Computed values

Calculations on Hf₂Zr₂CN₃ (Cm) (4/4 superlattice) with vdW-DF-cx yield a formation energy per atom of -1.94 eV atom⁻¹. Calculations on Mn₂Pt₃Ni₃ (Pmmm) with WC yield a net magnetic moment μ of 1.10 μB/atom. Calculations on a sheet of GeSc2Se2Te2 (two layers, turned 180°, Se over Te) with DFT (LDA) (remark: doubtful) yield a work function Φ of 5.24 eV. Calculations on a sheet of PbSe (two layers, turned 180°, Pb over a hollow) with rev-vdW-DF2 (remark: doubtful) yield an electron affinity χ of 5.90 eV. With MS2, we obtain for TaGeSi (Fdd2) an electronic DOS in a window of about ±0.4 eV centered on the Fermi energy of 0.343 states/eV per atom. Calculations on a sheet of GaSe (two layers, turned 180°, Se over Se) with HSE06@PBE yield an E_vac − E_VBM of 6.05 eV. Calculations on tantalum nitride (I4₁md) with DFT (PBE) yield an atomic volume of 10.9 A^3/atom. As measured, TaN (P6/mmm) has a volume of 11.28 Å³/atom (diffraction). With PET-MAD-S 1.6 (machine-learned potential), we obtain for ordered Ti₂Al₀.₅In₀.₅N (P3̄m1) (2/2 superlattice) an atomic volume of 13.8 A^3/atom. Calculations on ordered HfTa₀.₅Nb₀.₅CN (R3m) (2/2 superlattice) with DFT (PBE) yield an atomic volume of 11.5 A^3/atom. With DFT (PBE), we obtain for aluminum arsenide a formation energy per atom of -0.49 eV atom⁻¹. In the lab, it shows a formation enthalpy of -29 kcal/mol, or -0.629 eV/atom. Calculations on a two-dimensional crystal of molybdenum diselenide (double layer, interlayer rotation 180°, Se at the Mo top site) with HSE06@PBE yield an electron affinity χ of 3.63 eV. With DFT (PBEsol), we obtain for Pt₂CuAl (P4/mmm) (remark: doubtful: it includes the strain energy of another functional's geometry) a formation energy per atom of -0.69 eV atom⁻¹. With DFT (PBEsol), we obtain for ordered Hf₀.₅Zr₀.₅PdSn (P4̄m2) (1/1 superlattice) a hole effective mass mh* harmonically averaged over directions of 0.540 m_0. With PBE+D2, we obtain for a two-dimensional crystal of boron nitride (parallel-stacked bilayer, N on top of B) (remark: doubtful) an electron affinity χ of 1.28 eV. With PBE+rVV10L, we obtain for a two-dimensional crystal of Bi₂Se₂Te an E_vac − E_VBM of 5.92 eV. With WC, we obtain for ordered Al₀.₅Ga₀.₅BP₂ (P3m1) (1/1 superlattice) (remark: doubtful: the gap is so narrow that the bands may be inverted) a hole effective mass mh* harmonically averaged over directions of 0.351 m_0. With DFT (PBE), we obtain for ordered Hf₀.₅Zr₀.₅Si₀.₅Ge₀.₅O₄ (I4̄) (1/1 superlattice) an electron effective mass of 1.55 m_0. With revPBE+D3(BJ), we obtain for ordered Zn₀.₅Cd₀.₅O (Cm) a calculated Eg of 0.15 eV. Calculations on a sheet of InGaS2 with HSE06+D3(BJ) yield a calculated direct gap Eg,dir of 2.956 eV. With DFT (PBE), we obtain for PdFeCoNi (Pmmm) a net magnetic moment μ of 1.37 μB/atom. As measured, Fe0.25Co0.25Ni0.25Pd0.25 (alloy, Fm-3m) has a saturation moment per atom of 1.478 μB (magnetization isotherm at 50 K). Calculations on ScInAlN₃ (I4mm) with PET-OMat-S (machine-learned potential) yield a formation energy per atom of -0.83 eV atom⁻¹. With PBE+D3(BJ), we obtain for a two-dimensional crystal of MnBi₂Te₄ an a-axis lattice constant of 4.260 Å, an average nearest-neighbor distance of 2.968 Å and a height difference Δz between the highest and lowest atoms of 10.85 Å. With DFT (LDA), we obtain for PdNiTe4 (P2/m) (remark: doubtful: it includes the strain energy of another functional's geometry) a formation energy per atom of -0.32 eV atom⁻¹. With SevenNet-l3i5 (machine-learned potential), we obtain for ordered Mg₀.₅Zn₀.₅SiO₃ (P2/m) (2/2 superlattice) an incompressibility of 157 GPa. Calculations on a sheet of InS (two layers, turned 180°, S over a hollow) with PBE+D3(BJ) yield a calculated direct gap Eg,dir of 1.396 eV. With DFT (PBE), we obtain for Mn₆Zn₂CN (P4/mmm) an electronic DOS in a window of about ±0.4 eV centered on the Fermi energy of 0.949 states/eV per atom, a spin polarization around the Fermi energy of -23.09 % and a largest atomic spin magnetic moment of 1.849 μB. With DFT (r2SCAN), we obtain for ordered Ba₀.₅Sr₀.₅Cl₂ (P4/mmm) (1/1 superlattice) a Hill shear modulus of 13.87 GPa, a Young's modulus (Voigt–Reuss–Hill average) of 36.74 GPa, a Poisson's ratio νH in the Hill approximation of 0.325, a longitudinal wave velocity of the polycrystalline aggregate of 4.022 km s⁻¹, a polycrystalline transverse sound velocity of 2.049 km s⁻¹ and a Debye temperature (elastic) of 218.2 K. With DFT (PBEsol), we obtain for InGaAlAs3 (Pm) (1 + 1 superlattice) an average distance from Ga to its 4 nearest neighbors of 2.474 Å and an average distance from In to its 4 nearest neighbors of 2.600 Å. With hybrid DFT (HSE06), we obtain for a two-dimensional crystal of PbHgTe₂ a calculated direct gap Eg,dir of 1.171 eV. Calculations on LuScPBi (P2/m) (1/1 superlattice) with rSCAN yield an electronic DOS in a window of about ±0.4 eV centered on the Fermi energy of 0.368 states/eV per atom. Calculations on rock-salt SrS (Fm-3m) with DFT (PBE) yield a hole effective mass mh* harmonically averaged over directions of 0.535 m_0. Calculations on AlGaPSb (Pm) (1 + 1 superlattice) with DFT (PBE) yield a formation energy per atom of -0.25 eV atom⁻¹.